First-principles data

Task: estimate the PET-OMat-S (machine-learned potential) result for ZnSO4 (space group F-43m) (at 1.5 GPa).
Answer: volume 19.8 A^3/atom
Measurements on ZnSO4 (Pnma) at ambient pressure find a volume of 11.48 Å³/atom (diffraction).

Task: estimate the SevenNet-l3i5 (machine-learned potential) result for InAg4 (space group P-6m2, No. 187) (ε_biax = +2.4% in the (0001) plane).
Answer: volume 19.7 A^3/atom

Q: What does PET-MAD-S 1.6 (machine-learned potential) give for TiSi3O8 (space group Cmmm, No. 65)?
A: The volume is 8.4 A^3/atom.

Task: estimate the GFN1-xTB (tight binding) result for SnCSi6 (space group R3m, No. 160) (ε_biax = +1% in the (0001) plane).
Answer: volume 20.0 A^3/atom

Q: What does PBE+D3(BJ) give for AuNaClI (space group Pmm2, No. 25)?
A: The volume is 26.7 A^3/atom.

Q: What does PET-OMAD-S (machine-learned potential) give for TaSiC2 (space group P3m1, No. 156)?
A: The volume is 12.2 A^3/atom.

Q: What does PBE+U give for VLi6KO6 (space group R-3m, No. 166)?
A: The volume is 9.7 A^3/atom.

Task: estimate the DFT-PBEsol result for Co2La2O3Se2 (space group I4/mmm, No. 139) (nonmagnetic calculation).
Answer: volume 14.9 A^3/atom
When Co2La2O3Se2 (I4/mmm) is measured, the volume is 16.95 Å³/atom (diffraction).

Q: What does DFT-r2SCAN give for Si3C5 (space group P-43m, No. 215) (ε_biax = -2.25% in the (001) plane)?
A: The volume is 8.9 A^3/atom.

Task: estimate the DFT-PBE result for Co2Mn3O5 (space group R-3m, No. 166) (ε_biax = -1.5% in the (11-20) plane).
Answer: volume 10.1 A^3/atom

Task: estimate the PET-OMat-S (machine-learned potential) result for Mo6WC7 (space group Cm, No. 8) (ε_biax = +2% in the (100) plane).
Answer: volume 10.7 A^3/atom

Task: estimate the DFT-PBE result for Cu4OS (space group P-43m, No. 215) (uniaxial [111] strain of +1%).
Answer: volume 16.3 A^3/atom

Task: estimate the PET-OMat-S (machine-learned potential) result for Mo2NbTaC2 (space group P3m1, No. 156) (ordered P3m1 structure with 20% unlike-atom pairs).
Answer: volume 13.3 A^3/atom

Task: estimate the DFT (LDA) result for MgSnN2 (magnesium tin nitride) (space group P3m1, No. 156) (P = 20 GPa).
Answer: volume 12.1 A^3/atom

Q: What does DFT-PBEsol give for AgLiCaS2 (space group I-4m2)?
A: The volume is 21.4 A^3/atom.

Task: estimate the PET-OMat-S+D3(BJ) (machine-learned potential) result for vacancy-ordered double perovskite rubidium hexabromostannate(IV) (space group Fm-3m, No. 225) (ε_biax = +0.5% in the (110) plane).
Answer: volume 34.3 A^3/atom

Q: What does DFT (LDA) give for SnO2 (stannic oxide) (space group P6_3mc, No. 186)?
A: The volume is 12.4 A^3/atom.
When SnO2 (P42/mnm) is measured, the volume is 11.91 Å³/atom (diffraction).

Task: estimate the CHGNet 0.3.0 (machine-learned potential) result for W2HgMgO8 (space group P2, No. 3).
Answer: volume 12.8 A^3/atom

Q: What does DFT (LDA) give for BiSbS2I2 (space group Pmn2_1, No. 31) (uniaxial [100] strain of +1%)?
A: The volume is 28.0 A^3/atom.

Task: estimate the PBE+U result for Re2Mn2O7 (space group I4_1/amd, No. 141).
Answer: volume 12.1 A^3/atom

Task: estimate the DFT-PBEsol result for NaYbTe2 (space group R-3m).
Answer: volume 29.8 A^3/atom

Task: estimate the GFN1-xTB (tight binding) result for GaAlP2 (space group P3m1) (-2.4% biaxial strain in the (11-20) plane).
Answer: volume 21.2 A^3/atom

Q: What does DFT-PBEsol give for LuYAl2O6 (space group P4/mmm)?
A: The volume is 9.9 A^3/atom.

Task: estimate the DFT-PBE result for Mn4AuZn3 (space group P4/mmm).
Answer: volume 14.5 A^3/atom